DFT results

GFN1-xTB (tight binding) run on Al2PAs [P-4m2] finished: bulk modulus = 69 GPa
MACE-MPA-0 (machine-learned potential) run on In3GaAl2N6 [Cm] finished: bulk modulus = 134 GPa
PET-OMat-S (machine-learned potential) run on Pd3FeZr2 [No. 166] finished: bulk modulus = 147 GPa
PET-OMat-S (machine-learned potential) run on IrAg6Co5 [No. 156] finished: bulk modulus = 133 GPa
SevenNet-l3i5 (machine-learned potential) run on Co6NbTi [No. 123] finished: bulk modulus = 185 GPa
MACE-MPA-0 (machine-learned potential) run on WFeCo2P2 [Pmc21] finished: bulk modulus = 215 GPa
PET-MAD-S 1.6 (machine-learned potential) run on InB3Sb4 [P-43m] finished: bulk modulus = 79 GPa
PET-OMAD-S (machine-learned potential) run on Hg2SSe [No. 115] finished: bulk modulus = 53 GPa
PBE+D3(BJ) run on NaInI4 [P3m1] finished: bulk modulus = 22 GPa
rVV10 run on bct tin [No. 139] finished: bulk modulus = 43 GPa [experiment: bulk modulus 56.65 GPa (body-centered tetragonal, high-pressure phase, extrapolated to zero pressure, diamond anvil XRD)]
PBE run on dizirconium silicide [No. 166] finished: bulk modulus = 95 GPa
PET-MAD-S 1.6 (machine-learned potential) run on AlSc5N6 [No. 157] finished: bulk modulus = 157 GPa
PET-OMat-S (machine-learned potential) run on Al2TaTi [No. 123] finished: bulk modulus = 129 GPa
LDA run on GeSe [P63/mmc] finished: bulk modulus = 65 GPa [experiment: GeSe (Pnma): bulk modulus 37.9 GPa]
PBE run on rutile-type ZrO2 [P42/mnm] finished: bulk modulus = 198 GPa [experiment: ZrO2 (phase not stated): bulk modulus 212 GPa]
MACE-MPA-0 (machine-learned potential) run on IrCu2Ni [P3m1] finished: bulk modulus = 194 GPa
SevenNet-l3i5 (machine-learned potential) run on PtPbBr6 [No. 166] (remark: doubtful: it relaxed to a cell whose proportions differ from the given one's by over 8%) finished: bulk modulus = 15 GPa
SevenNet-0 (machine-learned potential) run on CsCl-type LaCd [Pm-3m] finished: bulk modulus = 44 GPa
SevenNet-l3i5 (machine-learned potential) run on alpha-NaAlO2 [R-3m] finished: bulk modulus = 141 GPa
PBEsol run on sulfur [No. 221] finished: bulk modulus = 98 GPa [experiment: S (orthorhombic, Fddd): bulk modulus 7.7 GPa]
PET-OMat-S (machine-learned potential) run on stishovite (SiO2) [P42/mnm] finished: bulk modulus = 266 GPa [experiment: bulk modulus 306 GPa (stishovite, adiabatic)]
MACE-MPA-0 (machine-learned potential) run on WFeCo3Cu3 [P-4m2] finished: bulk modulus = 181 GPa
PBEsol run on CaMgCuS3 [P-62m] finished: bulk modulus = 63 GPa
r2SCAN run on Ga4P3As [No. 121] finished: bulk modulus = 84 GPa
PET-OMat-S (machine-learned potential) run on TiNb2HfC4 [No. 160] finished: bulk modulus = 259 GPa
rev-vdW-DF2 run on NbScN2Br2 [No. 187] finished: bulk modulus = 57 GPa
PET-OMAD-S (machine-learned potential) run on cubic rubidium lead iodide finished: bulk modulus = 17 GPa
LDA run on monoclinic indium monoselenide finished: bulk modulus = 45 GPa [experiment: bulk modulus 44 GPa (equation-of-state fit)]
SevenNet-l3i5 (machine-learned potential) run on Bi3AlO6 [R3] finished: bulk modulus = 93 GPa
SevenNet-0 (machine-learned potential) run on OsCaO2Se [No. 123] finished: bulk modulus = 128 GPa
PET-OMat-S (machine-learned potential) run on Ni3PbS4 [No. 47] finished: bulk modulus = 67 GPa
LDA run on litharge-type tin monoxide finished: bulk modulus = 48 GPa [experiment: bulk modulus 35 GPa (powder, energy-dispersive X-ray diffraction under pressure)]